We ran r2SCAN with the coupling to phonons on LaNi2Al3 [Cmcm, No. 63] and found that its γ (r2SCAN, with SOC correction if any) is 7.44 mJ/(mol K²).

When Zr4Co2In5 [P2/m, No. 10] is calculated with DFT (PBEsol), the volume per atom is 19.7 Å3/atom.

When chalcopyrite AgAlS2 [I-42d] is calculated with r2SCANh, the net magnetic moment μ is 0.00 μ_B/atom.

We ran a fit to the RPA's screening (on r2SCAN's bands) on ScInS3 [Cmc21, No. 36] and found that its inverse screening length is 1.25 Å⁻¹.

When Hg2SnGeAs4 [I-4, No. 82] is calculated with r2SCAN, intrinsic part, bands filled at 300 K, the σ_SH (r2SCAN, spin ∥ spin current) is 31 ħ/e S/cm and the spin Hall conductivity σ_SH from the r2SCAN meta-GGA is 22 ħ/e S/cm.

When ZnNi4O5 [C2/m, No. 12] is calculated with r2SCAN+U, the calculated bandgap is 2.87 eV.

When lithium lanthanum tungstate [P-1, No. 2] is calculated with r2SCANh, the calculated direct band gap is 4.95 eV, the calculated band gap with SOC is 4.85 eV, the crystal density is 6.68 g/cm3 and the energy above the lowest-energy combination of other phases is -9 meV/atom.

When YCu4Si2 [P42/mnm, No. 136] is calculated with r2SCAN meta-GGA, the crystal density is 6.60 g/cm3, the energy above the lowest-energy combination of other phases is 54 meV/atom, the cohesive energy (E_coh) is 4.55 eV per atom and the D(E_F) is 0.32 per eV per atom.

When half-Heusler FeTiTe is calculated with DFT (PBEsol), the volume per atom is 16.3 Å3/atom.

We ran r2SCAN meta-GGA on Ta2Ge [I4/mcm, No. 140] and found that its rms electron velocity at the Fermi level is 3.77 10⁵ m/s.

When LiMgAlF6 [P321] is calculated with an optimally tuned hybrid, the calculated bandgap is 14.33 eV.

We ran r2SCAN meta-GGA on Cu2NiO3 [I4/mmm, No. 139] and found that its shear modulus G is 51 GPa and its modulus of elasticity is 135 GPa.

When La2ZnNiO6 [P21/c, No. 14] is calculated with r2SCAN+U with the gap of HSE06, with independent particles, the film extinction coefficient at 365 nm is 2.12 and the thin-film refractive index (n) at λ = 365 nm is 2.49.

When VCo [Pm-3m, No. 221] is calculated with Meep, on r2SCAN, the wire-grid polarizer extinction ratio at 248 nm is 27.2 dB and the wire-grid polarizer transmittance at 248 nm is 59 %.

When Mg5Pb2 [Ibam, No. 72] is calculated with r2SCAN meta-GGA, the E_form is -0.08 eV per atom.

When Hf2(CN2)N2 [P-3m1, No. 164] is calculated with r2SCAN meta-GGA, the volume per atom is 12.3 Å3/atom.

When the (0001) surface of Os [P63/mmc] is calculated with r2SCAN meta-GGA, the work function is 5.34 eV. As measured, the (0001) surface of Os (P63/mmc) has a work function of 5.6 eV (single crystal, (0001) face, clean surface, photoemission).

When Lu2Se [P63/mmc, No. 194] is calculated with DFT (PBEsol), the shear modulus G is 45 GPa and the modulus of elasticity is 111 GPa.

We ran HSE06 hybrid DFT on RbScTe2 [R-3m, No. 166] and found that its calculated direct band gap is 2.28 eV, its calculated band gap with SOC is 1.32 eV, its crystal density is 4.68 g/cm3 and its energy above the lowest-energy combination of other phases is -40 meV/atom.

When HfZnAl2 [P4/mmm, No. 123] is calculated with r2SCAN+rVV10, the width of the energy window where the principal components of Re ε differ in sign is 0.00 eV, the CIE 1976 a,b chroma is 3, the lightness L* is 78, the redness (a*) is -2, the color coordinate b* is -2 and the lowest plasma energy E_p over electric-field directions is 5.79 eV.

When MnPd19 [P4/mmm, No. 123] is calculated with r2SCAN meta-GGA, the E_form is -0.08 eV per atom.

When cuspidine-type Gd4Ga2O9 is calculated with HSE06 hybrid DFT, the volume per atom is 14.5 Å3/atom.

We ran HSE06 hybrid DFT on Ca2OS [Pmmn, No. 59] and found that its calculated direct band gap is 3.57 eV, its crystal density is 2.77 g/cm3 and its energy above the lowest-energy combination of other phases is 79 meV/atom.

When ThTa2O7 [C2/m] (gap: G0W0, wavelength: 589, thickness: 500) is calculated with an independent-particle absorption spectrum (r2SCAN, shifted to G0W0's gap), the calculated energy of the absorption threshold above the fundamental gap is 0.66 eV, the index of refraction n for 589 nm light is 2.16 and the double refraction for 589 nm light is 0.103.

We ran r2SCAN meta-GGA on a (111)-oriented surface of Ti6CN2 [P42/mnm, No. 136] and found that its surface energy γ is 2.77 J m-2.

When BeGeAs2 [I-42d] is calculated with a model fitted to full electron-phonon transport (PBEsol, on bands fitted to HSE06's, with spin-orbit coupling), the p-type PF_max (averaged over directions, model fitted to full electron-phonon matrix elements) is 33 μW/(cm K²).

We ran r2SCAN meta-GGA on La2TeS2 [P-3m1, No. 164] and found that its a-axis lattice thermal conductivity at room temperature (r2SCAN, phonon BTE) is 4.07 W m-1 K-1, its b-axis lattice thermal conductivity at room temperature from the Boltzmann transport equation with r2SCAN is 4.07 W m-1 K-1, its κ_L along c at room temperature (r2SCAN-BTE) is 4.46 W m-1 K-1, its phonon mean free path at which the normalized cumulative κ_L reaches 0.5 (BTE with r2SCAN, T = 300 K) is 29.7 nm, its average lattice thermal conductivity κ_L at room temperature without isotope scattering (Boltzmann transport equation, r2SCAN) is 4.25 W m-1 K-1 and its fractional four-phonon contribution to the inverse lifetime of heat-carrying phonons at room temperature from Boltzmann transport theory at the r2SCAN level is 9.3 %.

We ran HSE06 hybrid DFT on perovskite calcium manganite [Pnma, No. 62] and found that its calculated direct band gap is 2.59 eV. Measurements on CaMnO3 (Pnma) find an optical gap of 1.55 eV (at room temperature, from the onset of optical conductivity).

We ran r2SCAN meta-GGA on Ag2SnTeSe2 [Cmc21, No. 36] and found that its EPC constant λ at a p-type doping level of 0.1 holes/atom (r2SCAN) is 0.33, its logarithmic average phonon frequency ω_log at 0.1 holes per atom in r2SCAN is 6.0 meV, its superconducting critical temperature T_c at a hole doping of 0.1 per atom (anisotropic theory, r2SCAN) is 0.0 K and its r2SCAN T_c for p-type doping of 0.1 holes per atom is 0.0 K.

When CsTbTe4 [P4/nbm, No. 125] is calculated with HSE06 hybrid DFT (remark: 4f levels left out), the calculated direct band gap is 1.47 eV.

We ran an optimally tuned hybrid with spin-orbit coupling on MgZnTeS [R3m] and found that its calculated bandgap is 2.74 eV.

When Ti2VO4 [C2/m, No. 12] is calculated with r2SCAN+U, the crystal density is 4.47 g/cm3 and the energy above the lowest-energy combination of other phases is 37 meV/atom.